SevenNet-0 (machine-learned potential) run on monoclinic N2 Sc1 Y1 [#12], +0.8% uniaxial strain along [100] (remark: without LO-TO splitting) finished: highest Γ-point phonon frequency = 611 cm^-1
DFT (PBEsol) run on alpha-PbO2-type tin dioxide (remark: doubtful) finished: computed minimum direct band gap = 1.340 eV; vs expt.: SnO2 (Pbcn): band gap 3.74 eV (film, optical transmission)
DFT (PBE) run on rhombohedral MgHfO3 (magnesium hafnate) [#161] finished: volume per atom = 11.6 Å^3/atom
r2SCAN meta-GGA run on cubic perovskite BTO, +0.5% uniaxial strain along [110] (remark: doubtful) finished: directionally averaged hole effective mass (harmonic mean) = 1.193 m_0
GFN1-xTB (tight binding) run on monoclinic Co3 Ni1 Si8 [#12], -1% uniaxial strain along [100] finished: E(ε) − E(0) = 0.594 meV/atom, σ (uniaxial, tension positive) = -1.392 GPa
r2SCAN meta-GGA run on orthorhombic Ir1 Si2 V1 [#26] finished: distance from Si to its farthest first-shell neighbor = 2.638 Å
HSE06@PBE run on monoclinic Li1 Na1 Nb1 O6 Ta1 [#5], -0.5% uniaxial strain along [001] finished: computed band gap = 5.85 eV
r2SCAN meta-GGA run on o-hafnia [#29], at 10 GPa finished: a = 5.158 Å, b = 4.947 Å, cell length c = 4.962 Å, crystal density = 11.04 g/cc, average nearest-neighbour interatomic distance = 2.034 Å, shortest center-to-vertex distance in the O coordination polyhedron = 2.007 Å; vs expt.: HfO2 (phase not stated) at ambient pressure: density 10 g/cm³
HSEsol run on Ge1 Sc2 Se1 Te3, isolated sheet, -0.5% biaxial strain in its plane (remark: doubtful) finished: conduction band minimum below the vacuum level = 4.56 eV
r2SCAN meta-GGA run on Na2O [P63/mmc] finished: volume per atom = 12.7 Å^3/atom; vs expt.: Na2O (Fm-3m): volume 14.25 Å³/atom (diffraction)
DFT (PBE) run on ilmenite-type MgSnO3 [R-3] finished: computed band gap = 2.56 eV; vs expt.: MgSnO3 (phase not stated): optical gap 3.38 eV (film, direct allowed, spray-deposited from 1:1 Mg:Sn solution, annealed at 500 C, Tauc plot)
PW91 run on monoclinic Mg1 O2 Zn1 [#5] finished: volume per atom = 12.3 Å^3/atom
SevenNet-0 (machine-learned potential) run on monoclinic Ge2 Pd1 Si2 Ti3 [#6] (remark: doubtful: it relaxed to a cell whose proportions differ from the given one's by over 8%) finished: lowest q = 0 optical phonon frequency ν_opt (minus sign if imaginary) = 100.3 cm^-1
SevenNet-0 (machine-learned potential) run on tetragonal Bi2 In5 P3 [#119] (remark: doubtful: it relaxed to a cell whose proportions differ from the given one's by over 8%) finished: Voigt–Reuss–Hill shear modulus = 11.77 GPa, modulus of elasticity (Hill average) = 32.23 GPa, second-order elastic constant C11 = 54.15 GPa, second-order elastic constant C12 = 29.81 GPa, second-order elastic constant C13 = 35.61 GPa, second-order elastic constant C33 = 62.82 GPa
PW91 run on rhombohedral CaCN2 (calcium cyanamide) [#166], +3% shear strain between [0001] and [1-100] finished: directionally averaged hole effective mass (harmonic mean) = 0.894 m_0
DFT (PBE) run on rhombohedral F1 H6 Na1 O6 Te1 [#146], -0.8% uniaxial strain along [0001] finished: a = 6.143 Å, cell length c = 13.39 Å, crystal density = 3.091 g/cc, average nearest-neighbour interatomic distance = 1.202 Å, shortest center-to-vertex distance in the F coordination polyhedron = 1.503 Å, distance from F to its farthest first-shell neighbor = 1.503 Å
MACE-MPA-0 (machine-learned potential) run on trigonal Ge1 Ir7 Si1 [#156] finished: incompressibility = 263 GPa
DFT (PBE) run on InGaPAs [Pmn21], -2% biaxial strain in the (001) plane finished: directionally averaged hole effective mass (harmonic mean) = 0.065 m_0, E(ε) − E(0) = 6.339 meV/atom, mean in-plane stress (negative in compression) = -2.027 GPa
DFT-LDA run on orthorhombic PbTiO3 (PTO) [#74] (remark: doubtful: it includes the strain energy of another functional's geometry) finished: enthalpy of formation = -2.60 eV per atom; vs expt.: PbTiO3 (P4mm): formation enthalpy -1191 kJ/mol (single crystal, 298 K, Knudsen effusion mass spectrometry with DSC heat capacities)
RPBE run on NiAs-type titanium monotelluride finished: average DOS within approximately ±0.2 eV of the Fermi level = 0.635 states/eV per atom
r2SCAN meta-GGA run on orthorhombic Al1 Ga2 Sb3 [#20] finished: a = 6.148 Å, b = 18.45 Å, cell length c = 6.149 Å, crystal density = 5.065 g/cc, average nearest-neighbour interatomic distance = 2.659 Å
DFT-LDA run on trigonal Hg4 S5 Sn2 Te1 [#156], at 0.5 GPa finished: average DOS within approximately ±0.4 eV of the Fermi level = 0.232 states/eV per atom
PBE+D3 run on In4NPAs2 [R3m] finished: average DOS within approximately ±0.2 eV of the Fermi level = 0.087 states/eV per atom
DFT (PBE) run on rhombohedral O6 Pb1 Sc2 Sn1 [#146] finished: CBM effective mass = 0.81 m_0